DFT results

Sr2RuSnO6 (C2/m), +3% axial strain along [001] at fixed cross-section | DFT (PBE) | magnetic moment 0.20 μ_B/atom
In2GaP3 (Imm2), under +1.12% shear between [010] and [100] | HSE06@PBE | theoretical VBM–CBM gap 1.63 eV
PbSnP2 (R3m), +4.5% biaxial strain in the (0001) plane, other dimensions held | PBE+D3(BJ) | softest optical mode frequency at q = 0 (negative if unstable) 37.78 cm-1
NiPdGeSi (Pm) | DFT (LDA) | density 8.191 g/cm^3 | average nearest-neighbor distance 2.334 Å | cell parameter a 5.408 Å | unit cell dimension b 3.396 Å | c-axis lattice parameter 5.869 Å | β angle of the conventional unit cell 90.44 degrees
ZrTi3O8 (P2), at 15 GPa | DFT (r2SCAN) | theoretical minimum direct band gap 2.935 eV
Sn4SSeTe2 (Pm) | rev-vdW-DF2 | direction-averaged hole mass mh (harmonic mean) 0.182 m_e
GaAlO3 (R3c), +3% axial strain in the [0001] direction | GLLB-SC | theoretical VBM–CBM gap 6.21 eV [observed: GaAlO3 (alloy, R-3c): band gap 6.45 eV (film, XPS energy-loss onset)]
A15 V3Ge (Pm-3n) | DFT (LDA) (remark: doubtful: it includes the strain energy of another functional's geometry) | ΔEf -0.37 eV atom⁻¹ [observed: formation enthalpy -141.2 kJ/mol (cubic, 298 K)]
Sr2HfRuO6 (C2/m), +1% equibiaxial strain in (001) | DFT (PBE) | electronic density of states near the Fermi level (within about 0.2 eV) 0.285 states/eV per atom | spin polarization near the Fermi level -98.99 % | largest on-site spin moment 1.403 μB | energy difference ΔE with respect to the unstrained lattice 1.902 meV per atom | mean in-plane stress σ∥ (positive = tensile) 2.496 GPa
CsCl-type RhAl | DFT (PBE) | longitudinal wave velocity of the polycrystalline aggregate 6.305 km s⁻¹ | transverse sound velocity vt of the polycrystalline aggregate 3.380 km s⁻¹ | ΘD (elastic) 471.8 K
ScGaN2 (P4/mmm), -1.6% axial strain in the [100] direction | hybrid DFT (HSE06) | theoretical minimum direct band gap 1.404 eV
Ge4SSe2Te (Pm) | rev-vdW-DF2 | ΔEf -0.22 eV atom⁻¹
TiSeN2S (I-4m2) | DFT (PBEsol) | cell volume per atom 14.1 A^3/atom
TiMoS4 (P-6m2) | GFN1-xTB (tight binding) (remark: doubtful: it relaxed to a cell whose proportions differ from the given one's by over 8%) | softest optical mode frequency at q = 0 (negative if unstable) 16.44 cm-1
B2 MnZn (Pm-3m), -0.8% equibiaxial strain in (001) | RPBE | theoretical VBM–CBM gap 0.00 eV
RbGeI3 (P21/m) | PET-OMat-S (machine-learned potential) (remark: without LO-TO splitting) | highest phonon wavenumber at q = 0 (without LO–TO splitting) 173 cm-1
Sr2InSbS6 (Pmm2) | DFT (PBEsol) | density 3.880 g/cm^3 | average nearest-neighbor distance 2.554 Å | cell parameter a 4.666 Å | unit cell dimension b 8.587 Å | c-axis lattice parameter 6.452 Å | average distance from the Sb site to its 5 nearest neighbors 2.443 Å
LiVO2 (R-3m), -1% uniaxial strain along [0001] | DFT (PBEsol) | electronic density of states near the Fermi level (within about 0.2 eV) 0.524 states/eV per atom | mean Fermi velocity ⟨vF⟩ 2.864 10⁵ m/s | energy difference ΔE with respect to the unstrained lattice 0.699 meV per atom | applied uniaxial stress (σ > 0 for tension) -2.457 GPa
Mn5Fe5Si6 (Amm2) | DFT (PBE) | largest on-site spin moment 2.800 μB
TiN (P63/mmc) | CHGNet 0.3.0 (machine-learned potential) | cell volume per atom 9.8 A^3/atom [observed: TiN (Fm-3m): volume 9.49 Å³/atom (diffraction)]
Cd2SSe (R3m), +3% equibiaxial strain in (0001) | DFT (PBEsol) | cell parameter a 4.327 Å | c-axis lattice parameter 20.08 Å | density 5.140 g/cm^3 | average nearest-neighbor distance 2.571 Å | shortest S–neighbor distance in the first coordination shell 2.529 Å | largest S–ligand distance in the first coordination shell 2.588 Å
LaScO3 (R3c) | DFT (PBEsol) | density 5.837 g/cm^3 | average nearest-neighbor distance 2.126 Å | cell parameter a 5.731 Å | c-axis lattice parameter 13.92 Å | average distance from the La site to its 6 nearest neighbors 2.497 Å [observed: LaScO3 (perovskite, Pnma): density 5.786 g/cm³ (from unit-cell volume)]
TiMoH (Cm) | DFT (PBE) | shortest Ti–neighbor distance in the first coordination shell 1.895 Å | largest Ti–ligand distance in the first coordination shell 1.895 Å
HfTiZr2O8 (I-42m), +1.5% axial strain along [001] at fixed cross-section | DFT (PBE) | direction-averaged hole mass mh (harmonic mean) 1.706 m_e | energy difference ΔE with respect to the unstrained lattice 1.912 meV per atom | applied uniaxial stress (σ > 0 for tension) 3.952 GPa
bridgmanite (MgSiO3) (Pnma), +1.5% uniaxial strain along [100], other dimensions held | DFT (PBEsol) | theoretical VBM–CBM gap 5.48 eV [observed: unstrained MgSiO3 (enstatite, Pbca): band gap 8.8 eV (300 K, normal-incidence specular reflectance)]
HgCd3S2Se2 (P3m1), +1% equibiaxial strain in (0001) | MACE-MPA-0 (machine-learned potential) | energy difference ΔE with respect to the unstrained lattice 1.379 meV per atom | mean in-plane stress σ∥ (positive = tensile) 0.770 GPa
SnSi2O6 (C222) | DFT (PBEsol) | cell volume per atom 16.3 A^3/atom
1T-HfSe2, -1.5% axial strain in the [11-20] direction | PBE+D3(BJ) (remark: doubtful: the gap is so narrow that the bands may be crossed or inverted) | theoretical minimum direct band gap 1.147 eV [observed: unstrained HfSe2 (1T, P-3m1): smallest direct gap 2.02 eV (reflectivity)]
In2GaAlSb4 (Pm) | PET-OMAD-S (machine-learned potential) | K0 45 GPa
Pt2PdNiSi4 (Pm), -0.75% equibiaxial strain in (001) | DFT (PBEsol) | cell volume per atom 14.0 A^3/atom
hexagonal BN, +3% axial strain along [1-100] at fixed cross-section | r²SCAN+rVV10 | energy difference ΔE with respect to the unstrained lattice 21.61 meV per atom | applied uniaxial stress (σ > 0 for tension) 25.88 GPa
Ti (Im-3m) | DFT (r2SCAN) | electronic density of states near the Fermi level (within about 0.2 eV) 2.213 states/eV per atom | mean Fermi velocity ⟨vF⟩ 2.958 10⁵ m/s | stiffness matrix element C11 88.68 GPa | stiffness matrix element C12 124.0 GPa | stiffness matrix element C44 43.92 GPa